crystal; space group; system; theory; calculated energy band gap [eV]; experiment
orthorhombic BaSi2; Pnma; +1.5% uniaxial strain along [001], other dimensions held; r²SCAN; 1.05; unstrained BaSi2 (Pnma): band gap 1.24 eV (diffuse reflectance)
SiH3Cl; Cmc21; at 4 GPa; HSE06+D3; 6.41; -
LiCd2InTe2Se2; No. 42; -; DD-r²SCANH; 2.23; -
HfTi5Mo2Ga4; No. 12; (001) in-plane biaxial strain of +2.4%; HSE06; 0.00; -